Formula, Symmetry, System, Method, K0 [GPa], experiment
gold, -, -, PBE, 140, bulk modulus = 172 GPa
gallium phosphide, -, -, PBE, 79, bulk modulus = 88.7 GPa (zincblende)
B2 LaHg, -, -, r2SCAN, 55, -
In2GaN3, P3m1, -, r2SCAN, 152, -
cubic ScAg₂In, No. 225, -, PBE, 84, -
EuNi2GaSi, I4mm, -, PET-OMat-S (machine-learned potential), 91, -
trigonal Zn₆S₃SeTe₂, No. 156, -, PET-OMat-S (machine-learned potential), 54, -
tetragonal ordered Cd₀.₅Hg₀.₅I₂, No. 115, -, LDA, 17, -
monoclinic ordered Hf₀.₅Zr₀.₅Cl₄, No. 3, -, SevenNet-0+D3(BJ) (machine-learned potential), 11, -
In, Fm-3m, -, RPBE, 31, In (I4/mmm): bulk modulus = 41.8 GPa (synchrotron powder X-ray diffraction to 56 GPa)
trigonal Ga₃Al₃Sb₅P, No. 156, -, PET-OMat-S (machine-learned potential), 49, -
Li3TlTe3, Pm-3m, -, MACE-MPA-0 (machine-learned potential), 29, -
fluorite-type vanadium dihydride, -, -, WC, 195, -
C49 HfSi2, Cmcm, -, MACE-MPA-0 (machine-learned potential), 153, -
tetragonal CdSnO₂, No. 107, -, LDA, 90, -
orthorhombic AuNiAl₄, No. 66, -, PET-OMat-S (machine-learned potential), 108, -
Co2FeCd, Fm-3m, on the lattice of Co2FeAl, SevenNet-0 (machine-learned potential), 350, -
Sc3SnN, Pm-3m, -, PBEsol, 118, -
rhombohedral HfSi₅C₆, No. 146, -, PET-OMAD-S (machine-learned potential), 194, -
monoclinic ordered YSc₀.₅In₀.₅N₂, No. 10, -, MACE-MPA-0+D3(BJ) (machine-learned potential), 174, -
tetragonal Ag₂BC₂, No. 139, -, SevenNet-l3i5 (machine-learned potential), 101, -
trigonal ordered Ta₀.₅Nb₀.₅N, No. 156, -, MACE-MPA-0 (machine-learned potential), 227, -
cubic RbPbI3, Pm-3m, -, LDA, 20, -
tetragonal ordered CsSnCl₁.₅Br₁.₅, No. 99, -, PET-OMAD-S+D3(BJ) (machine-learned potential), 24, -